Computed values

Within PBEsol, GeTe (germanium(II) telluride) in #221 is found to have a calculated band gap E_g of 0.0 eV. Experiment gives GeTe (amorphous) an optical gap of 0.7 eV (298 K, Tauc gap).
Within HSE06, scheelite-type CaMoO4 in I41/a (+4.5% shear strain between [110] and [001]) is found to have a calculated band gap E_g of 5.0 eV. Experimentally, unstrained CaMoO4 (tetragonal scheelite, I41/a) has a band gap of 4.5 eV (single crystal, optical absorption).
ZnCdMg2O4 in #6 (+1.6% uniaxial strain along [100]) was studied in PBEsol+D3, where its calculated band gap E_g equals 1.4 eV.
Within HSE06, K5Br4I in #12 (on the lattice of Tl5Br4I) is found to have a calculated band gap E_g of 4.9 eV.
Within r2SCAN+SOC, Al4GaY2Si in #38 (-0.75% biaxial strain in the (001) plane) is found to have a calculated band gap E_g of 0.0 eV.
Sn2Cd2AsSb3 in #5 (-1.5% biaxial strain in the (100) plane) was studied in r2SCANh, where its calculated band gap E_g equals 0.2 eV.
Within HSE06, In2PdRh in #225 is found to have a calculated band gap E_g of 0.0 eV.
Within HSE06, Cu5Co7 in P3m1 is found to have a calculated band gap E_g of 0.0 eV.
ZnNi2Sc in #123 was studied in HSE06, where its calculated band gap E_g equals 0.0 eV.
Within PBEsol, InB3N3Sb in #8 is found to have a calculated band gap E_g of 0.0 eV.
PbInTi4N2 in #187 (-2.4% biaxial strain in the (0001) plane) was studied in PBEsol, where its calculated band gap E_g equals 0.0 eV.
RbCl3 in R-3m (on the lattice of KCl3) was studied in PBEsol, where its calculated band gap E_g equals 2.6 eV.
Al3Fe5 in #65 (+1.5% uniaxial strain along [001]) was studied in HISS, where its calculated band gap E_g equals 0.0 eV.
Within evGW0@r2SCAN, WLiNaO4 in #82 (on the lattice of NaLiCrO4) is found to have a calculated band gap E_g of 8.0 eV.
Within HSE06, Cd4BeS5 in I-4m2 is found to have a calculated band gap E_g of 2.5 eV.
Within HSE12s, SnLa3N2 in #139 (at 1 GPa) is found to have a calculated band gap E_g of 0.0 eV.